## NiSe (space group P4$_2$/m)
r2SCAN+rVV10 results
V/N: 16.8 Å³ per atom
experiment: NiSe (P63/mmc): volume = 15.55 Å³/atom (diffraction)

## NiAs-type VP (space group P6$_3$/mmc), no spin
DFT-r2SCAN results
V/N: 13.3 Å³ per atom
experiment: VP (P63/mmc): volume = 13.62 Å³/atom (diffraction)

## CeAsS (space group Pnma)
DFT-r2SCAN results
V/N: 23.0 Å³ per atom

## Gd$_3$RuO$_7$ (space group Cmcm)
r2SCAN+rVV10 results
V/N: 12.9 Å³ per atom
experiment: volume = 13.11 Å³/atom (diffraction)

## Hf$_2$Nb$_2$Rh (space group I4/mmm)
DFT-r2SCAN results
V/N: 18.3 Å³ per atom

## WTe$_4$Cl$_6$ (space group C2/c)
r2SCAN+rVV10 results
V/N: 29.8 Å³ per atom
experiment: volume = 29.82 Å³/atom (diffraction)

## BiSc$_4$Te$_3$ (space group I4/mmm)
DFT-PBEsol results
V/N: 24.9 Å³ per atom

## La$_3$InBr$_3$ (space group Pm$\bar{3}$m)
r2SCAN+rVV10 results
V/N: 34.5 Å³ per atom

## Bi3SbS6 (space group P21/m)
r2SCAN+D4 results
V/N: 26.1 Å³ per atom

## Na$_2$Ti$_2$Si$_2$O$_9$ (space group Pbcn)
DFT-r2SCAN results
V/N: 11.0 Å³ per atom
experiment: volume = 11.04 Å³/atom (diffraction)

## verbeekite (PdSe$_2$)
HSEsol results
V/N: 20.2 Å³ per atom
experiment: PdSe2 (Pbca): volume = 21.20 Å³/atom (diffraction)

## YBiRu$_2$O$_7$ (space group Imma)
DFT-r2SCAN results
V/N: 12.2 Å³ per atom

## Ti2SnO6 (space group P-31m)
r2SCAN+U+rVV10 results
V/N: 10.7 Å³ per atom

## Zn$_2$SnGeN$_4$ (space group Pc)
DFT-r2SCAN results
V/N: 12.4 Å³ per atom

## BaBiO$_2$Cl (space group Cmcm)
r2SCAN+rVV10 results
V/N: 21.5 Å³ per atom

## Nb$_2$PdTe$_6$ (space group C2/m)
vdW-DF3-opt2 results
V/N: 26.6 Å³ per atom

## Cu$_2$Cd$_3$Cl$_8$ (space group C2/m)
r2SCAN+rVV10 results
V/N: 22.6 Å³ per atom

## Tl$_4$P$_2$O$_7$ (space group P$\bar{3}$m1)
DFT-r2SCAN results
V/N: 16.7 Å³ per atom

## CdSn$_7$Nb$_8$O$_{28}$ (space group C2)
r2SCANh results
V/N: 14.2 Å³ per atom

## Lu5In4 (space group P63/mcm)
r2SCAN+rVV10 results
V/N: 25.1 Å³ per atom

## BiAlO$_3$ (space group Pcca)
r2SCAN+rVV10 results
V/N: 13.2 Å³ per atom

## NaNbO$_2$ (space group P6$_3$/mmc)
DFT-r2SCAN results
V/N: 10.9 Å³ per atom
experiment: volume = 11.01 Å³/atom (diffraction)

## Cu$_2$FeO$_4$ (space group Imma)
r2SCAN+U+rVV10 results
V/N: 10.1 Å³ per atom

## Ga$_2$S$_3$ (space group R$\bar{3}$m)
HSE06+D3 results
V/N: 18.1 Å³ per atom
experiment: Ga2S3 (Cc): volume = 21.34 Å³/atom (294 K, diffraction)